DFT results

Compound; Space group; System; Functional; Remark; Calculated energy band gap [eV]; observed
LiGd2HI4; Pmma; -; HSE06; -; 0.7; -
ZnCrTiSe₃S; P3m1, No. 156; -; r2SCAN+rVV10; -; 0.3; -
YH₂IO₆; P2₁/c, No. 14; -; r2SCAN+rVV10; -; 3.3; -
Hf₂GeO₂; Imma, No. 74; no spin; r2SCAN; -; 0.0; -
ZrSnW₂N₆; P2₁/c, No. 14; -; r2SCAN+rVV10; -; 1.0; -
SrY₂NiO₅; C2/c, No. 15; -; r2SCAN+U; -; 3.6; -
Li₂CuAs; F4̄3m, No. 216; -; HSE06; -; 1.4; -
Cu₂Mg₄V₂O₁₁; C2/m, No. 12; -; HSE06; -; 1.8; -
Nd2TiVO6; C2/c; -; HSE06; 4f levels left out; 1.5; -
Ca₃Mg₂Fe(CO₃)₆; P1̄, No. 2; -; r2SCAN+U; -; 3.4; -
Cu2Te; Cmcm; -; r2SCAN+rVV10; -; 0.0; Cu2Te (phase not stated): optical gap 1.04 eV (approximate, optical)
W₂P₅; Pnma, No. 62; no spin; r2SCAN+rVV10; -; 0.0; -
Rh₄O₃; P4₂/nmc, No. 137; -; r2SCAN; -; 0.0; -
FeReF₇; P1̄, No. 2; -; r2SCAN+U+rVV10; -; 1.5; -
cubic spinel zinc orthogermanate; -; no spin; r2SCAN; -; 2.2; Zn2GeO4 (R-3): band gap 4.4 eV (powder, diffuse reflectance)
LiZn₃PN₄; P4̄3m, No. 215; -; r2SCAN; -; 2.0; -
Ti₂SiO₆; P1̄, No. 2; -; r2SCAN; -; 3.4; -
Sc₂TiAl; P4/mmm, No. 123; -; r2SCAN; -; 0.0; -
Nb₂MoO₆; Pna2₁, No. 33; -; HSE06; -; 1.4; -
rutile-type magnesium dihydride; -; -; r2SCANh; -; 5.0; -
Ag₄PtSe₃; P3, No. 143; -; r2SCAN+rVV10; -; 0.0; -
K₂CoO₃; C2/m, No. 12; -; HSE06; -; 3.0; -
Ni2Sb2Te5; Cm; -; r2SCAN+rVV10; -; 0.0; -
CoTi₂Se₄; C2/m, No. 12; -; PBEsol; -; 0.0; -
lanthanum nickel manganese oxide (La₂NiMnO₆); R3̄, No. 148; -; r2SCAN+U; -; 1.5; La2NiMnO6 (phase not stated): band gap 1.08 eV (direct)
Ga₃SbAs₂; Cmc2₁, No. 36; -; r2SCAN+rVV10; -; 0.8; -
P₁₂O₂₅; P2₁/m, No. 11; -; r2SCAN+rVV10; -; 5.5; -
YScZrO₅; P2₁/c, No. 14; -; r2SCAN; -; 4.1; -
K3SmSb2; I-42d; -; HSEsol; 4f levels left out; 1.7; -
Na₂OsF₇; P3̄, No. 147; -; r2SCAN; -; 2.1; -
Zn₃Sb₂As₄; Fd3̄m, No. 227; -; r2SCAN+rVV10; -; 0.0; -
Pt4Ge; P4/nbm; -; r2SCAN; -; 0.0; -